Calculations on ZnRbBr3 (P63/mmc) with DFT-PBE yield a hole mass (harmonic mean over directions) of 1.164 m_e.

Calculations on a (111) slab of Cu3Au-type Pt3Ti (film thickness 9.0 Å) with PET-OMat-S (machine-learned potential) yield a surface energy of 1.60 J/m².

With DFT-PBE, we obtain for a neutral vacant Mg site (VMg) in B4 magnesium oxide (+2.25% biaxial (0001) strain, 36-atom supercell, O-rich conditions) a formation energy of 3.09 eV.

With DFT-PBE, we obtain for a (111) slab of AuCu3-type In3Sc (film thickness 10.3 Å) a work function of 4.05 eV.

Calculations on TiHfPb2O6 (I4/m) with DFT-PBE (remark: doubtful) yield a mean electron effective mass of 0.92 electron masses.

With DFT-PBE, we obtain for AlGaIn2S6 (R3) a volume of 20.4 Å³ per atom.

Calculations on a 2D sheet of CuI (copper(I) iodide) (P3m1) (3 layers thick) with PBE+D3(BJ) yield a mean electron effective mass of 0.28 electron masses.

Calculations on the (10-10) surface of NiZnGa2 (P-3m1) (10.0 Å film) with MACE-MPA-0 (machine-learned potential) yield a surface energy of 0.76 J/m².

Calculations on a (110) slab of SrBaO2 (P4/mmm) (film thickness 10.7 Å) with PW91 (remark: doubtful: it includes the strain energy of another functional's geometry) yield a surface energy of 0.30 J/m².

Calculations on a (11-20) slab of delafossite copper indium oxide (R-3m) (film thickness 10.1 Å) with hybrid DFT (HSE06) yield a computed band gap of 1.38 eV.

With DFT-PBEsol, we obtain for a neutral Si-on-Co antisite in CoNiSi2 (Pmn21) (under -1.5% of biaxial strain in the (100) plane (on the ordered crystal's own axes), 32-atom cell, from the pure elements) a formation energy of 2.18 eV.

With PBE+U, we obtain for tetragonal lead titanate a computed band gap of 2.10 eV.

Calculations on a neutral vacant P site (VP) in AsPS3 (P21/c) (calculated in a cell of 40 atoms) with PBE+D3(BJ) yield a mean outward shift of the defect site's first shell of neighbours of -0.202 Å and a largest shift of a host atom of 0.976 Å.

Calculations on a 2D sheet of AlGaO3 (R3m) (1L) with PBE0@PBE (remark: doubtful) yield an electron affinity of 3.75 eV.

With PW91, we obtain for a (10-10) surface slab of Ag (silver) (roughly 10 Å in thickness, outermost Ag sites occupied by Cu) a computed band gap of 0.00 eV.

With DFT (LDA), we obtain for a sheet of MoSTe (Cm) (1 layer) a computed smallest direct gap of 1.425 eV.

In the lab, bulk CdS (P63mc) shows a band gap of 2.42 eV (bulk). Calculations on a (10-10) slab of wurtzite cadmium sulfide (film thickness 3.6 Å) with PBE0@PBE yield a computed smallest direct gap of 3.655 eV.

With PET-OMat-S (machine-learned potential), we obtain for a neutral vacant Ba site (VBa) in TaBaO3 (Pm-3m) (pure-element reservoirs, 35-atom supercell) a formation energy of 1.08 eV.

With DFT-PBE, we obtain for a (0001) slab of trigonal tellurium (P3221) (film thickness 10.0 Å) (remark: doubtful) a mean distance to the nearest neighbour of 2.807 Å and a shortest distance between two atoms of 2.724 Å.

With PBE+D2, we obtain for a neutral vacant Se site (VSe) (site 2 of 3) in Zn2SSe (P3m1) (pure-element reservoirs, 36-atom supercell) (remark: doubtful: it includes the strain energy of another functional's geometry) a formation energy of 3.54 eV.

Calculations on a (001) slab of rock-salt niobium carbide (film thickness 4.5 Å) with DFT-PBE yield a mean distance to the nearest neighbour of 2.139 Å, a distance between the film's outermost nuclei of 2.251 Å and a shortest distance between two atoms of 2.139 Å.

With DFT-PBEsol, we obtain for Zn-site B in ilmenite ZnSnO3 (1 in every 8 substituted) a substitution energy of 0.26 eV.

Experimentally, SrSnO3 (Pnma) has an ionisation energy of 7.923 eV (film, 11 nm, in situ UPS). With DFT-PBE, we obtain for a (001) slab of orthorhombic strontium stannate (Pnma) (film thickness 8.7 Å) an ionization potential of 5.84 eV.

Calculations on a (11-20) slab of Al2PAs (R3m) (film thickness 9.9 Å) with PBE0@PBE yield a computed smallest direct gap of 2.589 eV.

Calculations on neutral antisite As on the In sublattice (AsIn) in CuPt-ordered GaInAs2 (R3m) (calculated in a cell of 28 atoms) with hybrid DFT (HSE06) (remark: doubtful) yield a net spin moment of the cell of 0.000 μB.

Calculations on a 2D sheet of P (phosphorus) with hybrid DFT (HSE06) yield an ionization potential of 6.72 eV.

With DFT-PBEsol, we obtain for the (100) surface of In5P3Sb2 (I-4m2) (8.7 Å film) an electron affinity of 4.07 eV.

Calculations on a S-for-N substitution (SN) in TaTiCN (R3m) (sublattice concentration 1/7) with DFT-PBEsol yield a substitution energy of 2.42 eV.

Calculations on B3P2N (Cmc21) with DFT (LDA) (remark: doubtful: it includes the strain energy of another functional's geometry) yield a formation energy of -0.54 eV per atom.

With DFT-PBEsol, we obtain for a Cr-for-Fe substitution (CrFe) in AlInCo4Fe2 (R-3m) (12.5% Cr-doped) a net spin moment of the cell of 38.15 μB and a largest spin moment on one atom of 2.738 μB.

With DFT (r2SCAN), we obtain for NbHfO4 (Pmmn) a computed band gap of 0.00 eV.

Calculations on ZrVCN (P3m1) with DFT-PBE yield a density of states within about 0.4 eV of the Fermi level of 0.641 states/eV per atom, a spin polarisation near the Fermi level of -0.43 % and a largest spin moment on one atom of 0.333 μB.